DFT results

## Mg₃H₄O₅ (space group P-3m1, no. 164), +0.8% uniaxial strain along [1-100]
PBEsol+D3 results
theoretical minimum direct energy gap: 3.943 eV

## LuYO₃ (space group R32, no. 155)
GGA-PBEsol results
lowest zone-center optical phonon frequency (negative if imaginary): 131.8 cm-1
orientationally averaged electronic relative permittivity εr,∞: 4.285
zero-frequency electronic refractive index (directional average): 2.070
birefringence n∥ − n⊥ relative to the optic axis: -0.062

## HfVO2S2 (space group Cmmm), at 16 GPa
PET-OMat-S (machine-learned potential) results
average volume per atom: 14.1 Å^3/atom

## La2FeAlO6 (space group Fm-3m), at 3 GPa
GGA-PBE results
net spin moment: 0.50 Bohr magnetons per atom

## MoNbS₃Se (space group P3m1, no. 156)
PBE+D3(BJ) results
density of states within about 0.2 eV of the Fermi energy: 0.460 states/eV per atom

## GaInK₂Se₄ (space group I-42m, no. 121)
MACE-MPA-0 (machine-learned potential) results
G_VRH: 8.17 GPa
E_Hill: 21.34 GPa
elastic stiffness constant C11: 26.51 GPa
elastic stiffness constant C12: 11.40 GPa
elastic stiffness constant C13: 5.43 GPa
elastic stiffness constant C33: 79.65 GPa

## WNb2VO8 (space group Pm), -3% uniaxial strain along [100]
GGA-PBEsol results
spin polarisation in the vicinity of the Fermi level: 20.36 %
largest single-site spin moment (m_max): 1.207 Bohr magnetons
E_strained − E_unstrained: 4.325 meV atom⁻¹
uniaxial stress σ (positive in tension): -4.103 GPa

## VNb₂Ta₃N₆ (space group Pm, no. 6)
GGA-PBE results
min. Nb–1NN distance: 2.197 Å
maximum first-shell bond length around niobium: 2.271 Å

## alpha-quartz SiO₂
vdW-DF-C09 results
remark: doubtful: it includes the strain energy of another functional's geometry
formation energy: -2.76 eV per atom
measured: formation enthalpy -910.6 kJ/mol, or -3.1461 eV/atom (low-quartz, 298 K)

## Ag
rev-vdW-DF2 results
average volume per atom: 17.2 Å^3/atom
measured: volume 17.06 Å³/atom (diffraction)

## TiWSe₃Te, two-dimensional crystal, -0.75% biaxial strain in its plane
PET-OMat-S (machine-learned potential) results
E_strained − E_unstrained: 1.185 meV atom⁻¹
mean in-plane stress (σxx + σyy)/2 (negative in compression): -0.730 N/m

## Ag₂GeO₂ (space group C2/c, no. 15)
GGA-PBEsol results
theoretical energy gap: 1.15 eV

## KLaO2 (space group R-3m)
MACE-MPA-0 (machine-learned potential) results
average volume per atom: 19.2 Å^3/atom
measured: volume 18.49 Å³/atom (diffraction)

## Al₃NPAs (space group P3m1, no. 156), +1% biaxial strain in the (0001) plane
MACE-MPA-0 (machine-learned potential) results
average volume per atom: 18.0 Å^3/atom

## Mo3WS6Se2 (space group P3m1)
PBE+D3(BJ) results
formation energy: -0.92 eV per atom

## ZrHfBr₈ (space group P2, no. 3)
PBE+D3(BJ) results
theoretical density: 4.674 g cm⁻³
nearest-neighbor distance averaged over all atoms: 2.547 Å
unit-cell edge length a: 6.526 Å
unit cell dimension b: 7.804 Å
cell length c: 6.682 Å
conventional unit cell angle β: 108.4 deg

## HgCdSeTe (space group Pmm2, no. 25), +1.8% shear strain between [001] and [010]
Stillinger-Weber (force field) results
E_strained − E_unstrained: 0.753 meV atom⁻¹
σ_shear: 0.417 GPa

## FeMn (space group Pm-3m, no. 221)
WC results
K0: 257 GPa

## B3P2As (space group I-4m2), +1% uniaxial strain along [100]
HSE06@PBE results
theoretical energy gap: 1.75 eV

## Al₂MnB₆ (space group R-3m, no. 166)
GGA-PBE results
theoretical energy gap: 0.00 eV

## ZnHg₂Cd₂Te₅ (space group R3m, no. 160)
SevenNet-0 (machine-learned potential) results
average volume per atom: 35.2 Å^3/atom

## FeRuBi₂O₆ (space group Pmm2, no. 25)
MS2 results
remark: doubtful
density of states within about 0.2 eV of the Fermi energy: 0.300 states/eV per atom
spin polarisation in the vicinity of the Fermi level: -71.49 %
largest single-site spin moment (m_max): 3.687 Bohr magnetons

## Cd4SeTe3 (space group Pmm2)
GGA-PBE results
energy difference ΔE with respect to the Cm phase: -5.73 meV atom⁻¹

## BiSnBaNaO₆ (space group F-43m, no. 216)
PBE+U results
theoretical energy gap: 0.00 eV

## Ge₃C (space group Pmn2₁, no. 31)
GGA-PBE results
K0: 88 GPa

## Ge3Si3N8 (space group P-6)
GGA-PBEsol results
remark: without LO-TO splitting
top zone-centre optical mode: 977 cm-1

## CdI2-type PtSe₂
r²SCAN+D3(BJ) results
remark: doubtful: it relaxed to a cell whose proportions differ from the given one's by over 8%
average volume per atom: 21.0 Å^3/atom
measured: volume 20.18 Å³/atom (diffraction)

## WMoO4 (space group Cm), at 2 GPa
PET-OMAD-S+D3(BJ) (machine-learned potential) results
average volume per atom: 10.9 Å^3/atom

## HgS (space group P63mc)
HSE results
theoretical minimum direct energy gap: 0.480 eV
measured: HgS (P3121): band gap 2.0 eV (red form)

## NiMo₆S₈ (space group R-3, no. 148), at 4 GPa
DFT-LDA results
net spin moment: 0.00 Bohr magnetons per atom

## Sn₂GeSi₇ (space group Cm, no. 8), -2% biaxial strain in the (010) plane
GLLB-SC results
direction-averaged hole mass mh (harmonic mean): 0.208 m0

## CaCNP (space group R3m, no. 160)
GGA-PBEsol results
average volume per atom: 19.3 Å^3/atom